Computed values

When half-Heusler ScNiSb is calculated with r2SCAN+rVV10, the mean atomic volume is 18.5 Å3/atom. When As2 Ga1 Ni7 (I4/mmm) is calculated with DFT (r2SCAN), the mean atomic volume is 12.3 Å3/atom. When BaSiTeO6 (P312) is calculated with DFT (r2SCAN), the mean atomic volume is 14.0 Å3/atom. We ran DFT (r2SCAN) on Mg4 Pd1 Y1 (Pmma) and found that its mean atomic volume is 22.3 Å3/atom. When Br1 Cd1 (R-3m) is calculated with hybrid DFT (HSE06), the mean atomic volume is 34.8 Å3/atom. When Sr2SeS (R-3m) is calculated with r2SCAN+rVV10, the mean atomic volume is 28.8 Å3/atom. We ran DFT (r2SCAN) on N4 Y3 Zr2 (P-3m1) and found that its mean atomic volume is 15.2 Å3/atom. We ran DFT (r2SCAN) on Co1 Si2 Y2 (C2/m) and found that its mean atomic volume is 18.9 Å3/atom. When cesium tetraperoxotungstate (P2_1/c) is calculated with r2SCANh, the mean atomic volume is 18.1 Å3/atom. When Bi1 Ca2 (I4/mmm) is measured, the volume is 30.71 Å³/atom (diffraction). When Bi1 Ca2 (I4/mmm) is calculated with r2SCAN+rVV10, the mean atomic volume is 32.6 Å3/atom. Experiment gives LiNbO2 (P63/mmc) a volume of 9.66 Å³/atom (diffraction). When LiNbO2 (P63/mmc) is calculated with r2SCAN+rVV10, the mean atomic volume is 9.4 Å3/atom. When sulvanite-type copper vanadium telluride (P-43m) is calculated with DFT (r2SCAN), the mean atomic volume is 25.8 Å3/atom. We ran hybrid DFT (HSE06) on Li2 Mg1 Si1 (P-43m) and found that its mean atomic volume is 15.9 Å3/atom. We ran HSE06+D3 on Al2 Bi4 S9 (P-3c1) and found that its mean atomic volume is 22.8 Å3/atom. When Ag2 Ca4 O7 (P2_1/c) is calculated with r2SCAN+U, the mean atomic volume is 13.5 Å3/atom. We ran DFT (r2SCAN) on O4 Ti3 (I4/mmm) and found that its mean atomic volume is 10.0 Å3/atom.